Ta<sub>2</sub>K<sub>4</sub>Sb<sub>2</sub>O<sub>11</sub>N in No. 99 (middle dopant pair) was studied in LDA, where its net spin moment of the cell equals 2 μB and its largest spin moment on one atom equals 1.405 μB.
Neutral antisite Te on the Se sublattice (site 2 of 3) in ordered Sb<sub>2</sub>Se<sub>1.5</sub>Te<sub>1.5</sub> in No. 1 (calculated in a cell of 30 atoms) was studied in r2SCAN+D3(BJ), where its mean outward shift of the defect site's first shell of neighbours equals 0.043 Å and its largest shift of a host atom equals 0.089 Å.
Within HSE06@PBE, GaAlSb2 in P3m1 is found to have a calculated widest gap near the Fermi level of 0.920 eV and a calculated gap between filled and empty levels of 0.920 eV.
The (100) surface of ThCu2Si2 in P4/nmm (8.2 Å film) was studied in MACE-MPA-0 (machine-learned potential), where its surface energy equals 1.3 J/m2.
A sheet of InTe in R3m (1 layer) was studied in RPBE+D3, where its cleavage energy equals 0.2 J/m2.
Hg at the In position in Ga<sub>2</sub>InScO<sub>6</sub> in No. 146 (1 in every 4 substituted) was studied in vdW-DF2 (remark: doubtful: it includes the strain energy of another functional's geometry), where its substitution energy equals 3.9 eV.
Neutral interstitial Al in Al<sub>6</sub>PAs<sub>5</sub> in No. 6 (calculated in a cell of 24 atoms) was studied in GGA-PBEsol, where its calculated gap between filled and empty levels equals 0.000 eV.
Within EAM (force field), the cobalt (110) surface in No. 225 (film 8.6 angstroms in thickness) is found to have a surface energy of 2.6 J/m2. Measurements on Co (Fm-3m) find a mean surface energy of 2.282 J/m² (high temperature, near melting point).
Within r2SCAN+D4, ordered GaSe<sub>0.5</sub>S<sub>0.5</sub> in No. 187 is found to have a calculated band gap of 1.7 eV.
Within optB88-vdW, MoW<sub>3</sub>S<sub>6</sub>Se<sub>2</sub> in No. 8 is found to have an electron effective mass of 0.59 m_e.
the caesium oxide (001) surface in No. 58 (film 6.3 angstroms in thickness) was studied in GGA-PBEsol, where its surface energy equals 0.3 J/m2.
Within HSE06@PBE, the ZnCdSSe (11-20) surface in No. 156 (film 4.1 angstroms in thickness) is found to have a calculated band gap of 3.4 eV. In the lab, Cd0.5Zn0.5S0.5Se0.5 (wurtzite, P63mc) shows a band gap of 2.43 eV (film, 300 K, optical transmission).